DFT results

GaInZr2N4 in Cmmm, on the lattice of ScInZr2N4 by DFT-PBEsol => average nearest-neighbor distance 2.238 angstrom, mean distance between the gallium site and the 6 closest atoms 2.208 angstrom
ordered In0.5Al0.5As in P-3m1, #164, lattice parameters set to GaAlAs2 values by optB88-vdW (remark: without LO-TO splitting) => ω_max(Γ) 286 cm-1
Br4F2Mg3 in I4/mmm, #139, biaxially strained by +1.2% in the (001) plane by RPBE => atomic volume 28.2 Å3/atom
wurtzite zinc telluride by SevenNet-l3i5 (machine-learned potential) => atomic volume 29.7 Å3/atom; vs measured: volume = 27.59 Å³/atom (diffraction)